| Compound | Space group | System | experimental value | Functional | Remark | Result |
|---|---|---|---|---|---|---|
| CuSe2O5 | C2/c | - | - | r2SCAN+D3(BJ) | not the ground state | total magnetic moment per atom 0.12 Bohr magnetons per atom |
| B2Al4P5As | #156 | - | - | mTASK | - | hole effective mass m_h* harmonically averaged over directions 0.404 m0 |
| MnInGaTe4 | I-4 | on the lattice of MgInGaTe4 | - | PBEsol+SOC | - | maximum local spin moment 4.137 Bohr magnetons; largest orbital moment magnitude on any atom 0.038 Bohr magnetons |
| NaAgBr2 (sodium silver bromide) | #166 | - | - | r2SCAN | - | crystal density 4.775 g/cm3; average nearest-neighbor distance 2.921 Å; unit-cell parameter a 4.176 Å; unit cell dimension c 20.08 Å; avg. NN distance at the Na site (6 neighbors) 2.963 Å |
| rhombohedral KNbO3 | #160 | +3% uniaxial strain along [11-20] | unstrained KNbO3 (orthorhombic, Amm2): density 4.617 g/cm³ | r2SCAN | - | unit cell dimension c 6.963 Å; crystal density 4.514 g/cm3; average nearest-neighbor distance 2.060 Å; shortest bond length from O to its first coordination sphere 1.867 Å; longest O bond length in the first coordination shell 2.238 Å; strain averaged over the two transverse directions -0.586 % |
| SnPbCl4 (tin lead chloride) | #2 | - | - | PBEsol | - | static relative permittivity 25.4 |
| In2AlGaAs2Sb2 | Pm | +3% biaxial strain in the (001) plane | - | PBEsol | - | lowest zone-center optical phonon frequency (negative if imaginary) 41.80 cm-1 |
| ThOsH6 (thorium osmium hydride) | #166 | - | - | HSE06 | - | C13 62.40 GPa; C33 163.2 GPa; C44 52.78 GPa; ν_H 0.253; polycrystalline longitudinal elastic wave velocity v_l 4.366 km/s; polycrystalline shear wave velocity 2.510 km/s |
| Cd2PbSiPAs3 | P1 | - | - | TASK | - | hole effective mass m_h* harmonically averaged over directions 0.134 m0 |
| Zn2TiO4 (zinc titanium oxide) | #74 | - | Zn2TiO4 (cubic inverse spinel, Fd-3m): optical gap 3.56 eV (direct Tauc plot, phase assigned within multiphase powder, diffuse reflectance Tauc plot) | HSE06 | - | calculated band gap 3.16 eV |
| intermetallic MnGaSn | #107 | +0.5% biaxial strain in the (001) plane | - | mBEEF | - | DOS near E_F (about ±0.4 eV) 0.546 states/eV per atom; maximum local spin moment 3.845 Bohr magnetons |
| ZrS (zirconium sulfide) | #129 | -1.6% biaxial strain in the (110) plane | - | PBEsol | - | DOS near E_F (about ±0.2 eV) 0.633 states/eV per atom; total energy per atom referenced to zero strain 10.25 meV atom⁻¹; average in-plane normal stress (+ tensile, − compressive) -6.261 GPa |
| Cu2SiSe3 | #36 | - | - | r2SCAN+D4 | - | atomic volume 20.4 Å³ per atom |
| CuCdAlS3 (copper cadmium aluminum sulfide) | #8 | +1% biaxial strain in the (001) plane | - | HSE06 | - | lowest zone-center optical phonon frequency (negative if imaginary) 63.09 cm-1 |
| intermetallic HfPtPd2 | #123 | - | - | r2SCAN | without LO-TO splitting | maximum zone-center phonon frequency (no LO-TO splitting) 198 cm-1 |
| Ba2GdSbO6 double perovskite | - | - | - | PBEsol | - | total magnetic moment per atom 0.70 Bohr magnetons per atom |
| InAlPSb | P21/m | - | - | PBEsol | - | ΔH_f -0.11 eV atom⁻¹ |
| Ge2Si | #156 | -1.5% biaxial strain in the (0001) plane | - | LDA | - | total energy per atom referenced to zero strain 6.171 meV atom⁻¹; average in-plane normal stress (+ tensile, − compressive) -3.107 GPa |
| Rb2HfBr4I2 | #12 | +1.2% uniaxial strain along [010] | - | PBEsol | - | lowest zone-center optical phonon frequency (negative if imaginary) 18.27 cm-1; mean electronic dielectric constant ε_∞ 3.728; polarization-averaged long-wavelength refractive index 1.931 |
| CsNO3 | R3m | - | - | PBEsol | doubtful | hole effective mass m_h* harmonically averaged over directions 7.542 m0 |
| ordered Zr0.75Ti0.25Se0.5Te1.5 | #10 | +1% biaxial strain in the (001) plane | - | HSE06+D3(BJ) | - | DOS near E_F (about ±0.4 eV) 0.216 states/eV per atom; total energy per atom referenced to zero strain 1.478 meV atom⁻¹; average in-plane normal stress (+ tensile, − compressive) 0.905 GPa |
| ZnCN2 | #166 | - | - | LDA | - | ΔH_f -0.32 eV atom⁻¹ |
| ordered SrS0.75Se0.25 | #221 | - | - | LDA | - | C44 25.31 GPa; ν_H 0.240; polycrystalline longitudinal elastic wave velocity v_l 5.018 km/s; polycrystalline shear wave velocity 2.933 km/s; θ_D from the mean sound velocity 324.4 K |
| Sr4NiPtCu2P4 | #44 | - | - | PBEsol | - | calculated band gap 0.00 eV |
| intermetallic Mo2PtNi | #25 | - | - | r2SCAN | - | crystal density 13.09 g/cm3; average nearest-neighbor distance 2.674 Å; unit-cell parameter a 2.684 Å; unit-cell parameter b 4.357 Å; unit cell dimension c 4.834 Å; avg. NN distance at the Ni site (12 neighbors) 2.707 Å |
| Ca6SnSe2S6 | #225 | - | - | rev-vdW-DF2 | - | atomic volume 24.9 Å³ per atom |
| HfTiN2S | I4mm | -0.5% biaxial strain in the (001) plane | - | PBEsol+DMFT | - | largest local d moment surviving at long times in the paramagnet 0.000 Bohr magnetons; largest instantaneous d-shell magnetic moment 1.328 Bohr magnetons |
| ordered Hg0.25Zn0.5Cd0.25Te | #6 | - | - | PET-OMAD-S (machine-learned potential) | - | bulk elastic modulus 44 GPa |
| Sc2IrPd | P4/mmm | - | - | HISS | - | calculated band gap 0.00 eV |
| GaAl2B2As5 | #44 | - | - | HSE12 | - | calculated direct band gap 1.376 eV |
| ordered Cs0.25K0.25Rb0.5LiTe | #107 | - | - | PET-OMAD-S (machine-learned potential) | - | Hill shear modulus 10.36 GPa; VRH-averaged elastic modulus E 26.05 GPa; largest normal-mode wavenumber at the simulation cell's Brillouin-zone center 314.6 cm-1; enthalpy of mixing ΔH_mix from the P4mm end members CsRbLi2Te2 and KRbLi2Te2 1.882 meV atom⁻¹; ν_H 0.257; polycrystalline longitudinal elastic wave velocity v_l 2.862 km/s |
| GeF4 | #217 | - | density 3.148 g/cm³ (solid), a = 5.485 Å (diffraction) | HSE06+D3 | - | crystal density 3.006 g/cm3; average nearest-neighbor distance 1.690 Å; unit-cell parameter a 5.476 Å; avg. NN distance at the Ge site (4 neighbors) 1.690 Å |